Q: What does hybrid DFT (HSE06) give for ordered In₀.₅Ga₀.₅N [Cm]?
A: The calculated widest gap near the Fermi level is 1.533 eV and the calculated gap between filled and empty levels is 1.533 eV.
Experiment gives In0.5Ga0.5N (alloy, wurtzite, P63mc) a band gap of 1.75 eV (film, 295 K, optical absorption).

Q: What does hybrid DFT (HSE06) give for neutral V_O (4-fold site) in A-type La₂O₃ (30-atom cell)?
A: The calculated widest gap near the Fermi level is 3.901 eV and the calculated gap between filled and empty levels is 1.145 eV.
When undoped La2O3 (hexagonal, P-3m1) is measured, the band gap is 5.8 eV.